Simulation summary

Q: What does r2SCAN give for C3Si7 (R3m, no. 160)?
A: The calculated band gap is 0.00 eV.

Task: estimate the GW (G0W0@PBE) result for CoAsP (P21, no. 4) (-3.6% (001) biaxial strain).
Answer: calculated band gap 0.76 eV

Task: estimate the r2SCAN result for ordered CsCl0.5Br0.5 (P4mm, no. 99) (-1.5% (001) biaxial strain).
Answer: calculated band gap 5.06 eV

In experiments on ZrO2 (phase not stated), the band gap is 5.8 eV.
Q: What does PBEsol give for ZrO2 (Pca21, no. 29)?
A: The calculated band gap is 3.87 eV.

Task: estimate the PBEsol result for InScGaAlO6 (R3, no. 146) (-0.75% uniaxial deformation along [0001]).
Answer: calculated band gap 3.08 eV

Q: What does WC give for NaAlH4 (I41/a, no. 88) (-4.5% biaxial strain in (001), no Poisson relaxation)?
A: The calculated band gap is 4.33 eV.

Task: estimate the PBEsol result for Sn2CS2 (I4/mmm, no. 139).
Answer: calculated band gap 0.00 eV

Q: What does AM05 give for HfGeSi2O8 (Imm2, no. 44) (10 GPa)?
A: The calculated band gap is 2.82 eV.

Task: estimate the PBE result for AlAg (C2/m) (-1% biaxial strain in the (100) plane).
Answer: calculated band gap 0.00 eV

Q: What does HSE06@PBE give for AgInAsCl (P3m1, no. 156) (-1% (0001) biaxial strain)?
A: The calculated band gap is 1.01 eV.

In the lab, unstrained GeS0.5Se0.5 (alloy, Pnma) shows a band gap of 1.38 eV (polarised absorption and photoreflectance).
Task: estimate the rev-vdW-DF2 result for ordered GeS0.5Se0.5 (P21/m, no. 11) (+1.5% uniaxial deformation along [010]).
Answer: calculated band gap 0.91 eV

In the lab, GaAlO3 (alloy, R-3c) shows a band gap of 6.45 eV (film, XPS energy-loss onset).
Task: estimate the LDA result for GaAlO3 (R-3, no. 148) (12 GPa).
Answer: calculated band gap 4.74 eV